First-principles data

At the DFT-LDA level, the (10-10) surface of trigonal Ti6In2N in P-3m1 (20.4 Å slab) shows a vacuum work function of 4.3 eV.

According to rMS-RPBEl, an indium substitutional on aluminum (In_Al) in orthorhombic Ta5AlSi2 in Fmmm (on 1 of 4 sublattice sites) has a density of states within about 0.4 eV of the Fermi energy of 0.292 states/eV per atom.

According to r²SCAN, Cl substituting for S (next to 1 Cu and 3 In) in CuInS2 in R3m (1 in 14) has a computed E_gap (HOMO-LUMO) of 0.000 eV.

According to HSE, orthorhombic ordered Cu2Si0.5Ge0.5 in Imma (remark: doubtful: it includes the strain energy of another functional's geometry) has a ΔE_mix vs. P4/nmm Cu2Ge and P4/nmm Cu2Si of 4.819 meV/atom.

According to HISS, the (100) surface of tetragonal TbAgTe2 in P-421m (6.9 Å slab) (remark: not the ground state) has an E_vac − E_CBM of 3.9 eV.

At the GGA-PBEsol level, a neutral vacant zinc site (Va_Zn) (site 1 of 2) in monoclinic Cd2Hg3Zn2Te7 in Cm (pure-element reservoirs, 42-atom supercell) shows a formation enthalpy of 2.0 eV.

According to rVV10, monoclinic Ti2ZrMoSeS7 in Cm has a volume per atom of 21 Å3/atom.

According to r2SCAN+D3(BJ)-ATM, an indium substitutional on tin (In_Sn) in tetragonal Pd9Ag2Sn in P4/mmm (on 1 of 4 sublattice sites) has a substitution energy of 0.1 eV.

According to PET-OMat-S (machine-learned potential), trigonal ZrTa4Nb3N8 in P3m1 has an E_form of -1.2 eV/atom.

According to MACE-MPA-0 (machine-learned potential), the (101) surface of CaLa2Cu2O6 in I4/mmm (3.7 Å film) has a surface energy σ of 0.7 J m⁻².

At the GGA-PBEsol level, monoclinic Pt2AgB in P21/m (remark: doubtful: it relaxed to a cell whose proportions differ from the given one's by over 8%) shows a volume per atom of 14 Å3/atom.

At the optB86b-vdW level, an arsenic substitutional on sulfur (As_S) in monoclinic SiSSe in C2/m (As doping level: 6.25%) shows a computed E_gap (HOMO-LUMO) of 0.558 eV.

According to HISS, the (100) surface of Sc4Bi2O in I4/mmm (10.7 Å film) has a computed energy gap of 0.0 eV.

According to r²SCAN, Bi substituting for Ge in Ti4Co7Ge6 in Im-3m (1 in 12) has a density of states within about 0.4 eV of the Fermi energy of 0.776 states/eV per atom.

At the r²SCAN level, monoclinic Pd2CuSn4 in C2/m shows a density of states within about 0.4 eV of the Fermi energy of 0.357 states/eV per atom.

According to r²SCAN, a lead substitutional on cobalt (Pb_Co) in hexagonal AuCoO2 in P63/mmc (Pb doping level: 25%) has a computed E_gap (HOMO-LUMO) of 0.000 eV.

In experiments on undoped Na2Ca2C3O9 (Amm2), the optical gap is 6.05 eV (powder, UV cutoff edge in diffuse reflectance). At the r2SCAN0 level, Cl substituting for O (site 3 of 4) in Na2Ca2C3O9 in Amm2 (2.78% Cl) (remark: doubtful: the cell isn't fully relaxed) shows a computed largest energy gap near the Fermi level of 4.717 eV, a computed E_gap (HOMO-LUMO) of 4.717 eV, a net spin magnetic moment per cell of 1 μ_B and a maximum local spin moment of 0.226 μ_B.

According to HISS, monoclinic Ge2Si5 in C2/m has a computed energy gap of 1.3 eV.

At the r²SCAN level, tetragonal Pt9ZnSn2 in P4/mmm shows a density of states within about 0.4 eV of the Fermi energy of 0.528 states/eV per atom.

At the HSE level, the (110) surface of Cs2RbScF6 in Fm-3m (6.6 Å film) shows a surface energy σ of 0.2 J m⁻².

At the PET-OMat-S (machine-learned potential) level, rhombohedral CoPdNi2 in R3m shows an E_form of 0.0 eV/atom.

According to BEEF-vdW, an iodine substitutional on tellurium (I_Te) in cubic Ir2AuTe4 in Fd-3m (on 1 of 32 sublattice sites) (remark: doubtful: it includes the strain energy of another functional's geometry) has a substitution energy of 0.4 eV.

According to r²SCAN, HfRuCo4 in F-43m has a magnetic moment per atom of 1.3 μB per atom.

According to GGA-PBEsol, the (001) surface of orthorhombic NbPtSi in Pnma (11.0 Å slab) has a computed energy gap of 0.0 eV.